KCd4P3 (R-3m): calculated and measured properties

Lattice constant a: calculated: r²SCAN 4.367 Å; GGA-PBEsol 4.328 Å | lab: 4.353 Å (200 K, diffraction)
Volume: calculated: r²SCAN+rVV10 24.06 Å³/atom; GGA-PBEsol 23.74 Å³/atom; r²SCAN 24.54 Å³/atom; PET-OMAD-S (machine-learned potential) 23.77 Å³/atom; PBEsol+D3(BJ) 22.6 Å³/atom; HSE 24.75 Å³/atom; PET-OMat-S (machine-learned potential) 25.28 Å³/atom; DFT-LDA 22.92 Å³/atom | lab: 24.20 Å³/atom (200 K, diffraction)
Lattice constant c: calculated: r²SCAN 35.66 Å; GGA-PBEsol 35.11 Å | lab: 35.381 Å (200 K, diffraction)